Computed values

CsKLaBiSe4 (P2/m); AM05; volume: 33 Å³/atom
Hf2Rh2Zn (Immm); vdW-DF-cx; volume: 17 Å³/atom
Fe7Co2Al3 (Cm); GGA-PBEsol; volume: 11 Å³/atom
In2Al4N3As3 (P3m1); GGA-PBEsol; volume: 18 Å³/atom
MgLi2SiSe4 (I-42m); HSE; volume: 23 Å³/atom
Na2InGaTe4 (I-42m); GGA-PBEsol; volume: 36 Å³/atom
ZnN6 (C2), (001) in-plane biaxial strain of -2%; GGA-PBEsol; volume: 14 Å³/atom
TaTi3Bi2P2 (P3m1); SCAN+rVV10; volume: 19 Å³/atom
V4ZnC2As (P-6m2), +0.75% strain applied along the [11-20] axis; PET-MAD-S 1.6 (machine-learned potential); volume: 12 Å³/atom
NaCuSe (P6_3/mmc); LDA; volume: 19 Å³/atom; vs experiment: NaCuSe (P4/nmm): volume 19.11 Å³/atom (diffraction)
Mn2B (I4/mcm), -3% strain applied along the [100] axis; PET-OMAD-S (machine-learned potential); volume: 8 Å³/atom; vs experiment: unstrained Mn2B (I4/mcm): volume 9.29 Å³/atom (diffraction)
Cd6SeTe5 (P3m1); HSE; volume: 34 Å³/atom
HfSi3O8 (P2/m); r²SCAN; volume: 9 Å³/atom
Cr2MoMnO8 (Cm); SevenNet-l3i5 (machine-learned potential); volume: 13 Å³/atom
Mo3S4 (R-3), -2.25% strain applied along the [1-100] axis; non-SCC DFTB+LJ (tight binding) (remark: doubtful: the cell isn't fully relaxed); volume: 21 Å³/atom; vs experiment: unstrained Mo3S4 (R-3): volume 18.99 Å³/atom (diffraction)
perovskite SrBiO3, (010) in-plane biaxial strain of +1.5%; PET-OMAD-S (machine-learned potential); volume: 16 Å³/atom; vs experiment: unstrained SrBiO3 (P21/c): volume 15.38 Å³/atom (diffraction)
CaO (P6_3/mmc); r²SCAN; volume: 14 Å³/atom; vs experiment: CaO (Fm-3m): volume 13.92 Å³/atom (298 K, diffraction)
RbCuCaS2 (Cmme); PET-OMAD-S (machine-learned potential); volume: 28 Å³/atom
Sb4AlP5 (I-4m2); PET-OMat-S (machine-learned potential); volume: 27 Å³/atom
SrMnP (P4/nmm), 1.5 GPa; MACE-MPA-0 (machine-learned potential); volume: 22 Å³/atom
Ti2VPtN (P4/mmm); PET-OMAD-S (machine-learned potential); volume: 13 Å³/atom
TaW2Al5 (P4/mmm); TPSS; volume: 15 Å³/atom
TiSnSSe3 (Cm); r²SCAN+rVV10; volume: 24 Å³/atom
Ga5AlN3As3 (P3m1); r²SCAN; volume: 16 Å³/atom